SmPd2Ga2 (space group I4/mmm) by r2SCAN => volume per atom 18.6 Å^3/atom [expt.: volume 18.52 Å³/atom (298 K, diffraction)]
HfLa2N3 (space group Immm, #71) by r2SCAN => mass density 8.14 g/cm3, crystal binding energy relative to isolated atoms 6.31 eV/atom, D(EF) 0.101 per eV per atom
Mg5CaP4 (space group P-3m1, #164), interstitial H atom by the study of a defect (r²SCAN, against HSE06's band edges) => energy of formation of the defect with the Fermi energy at the gap centre, in the growth limit that favours it 1.62 eV
AuZr3 (space group Pm-3m, #221) by r2SCAN => compression modulus 118 GPa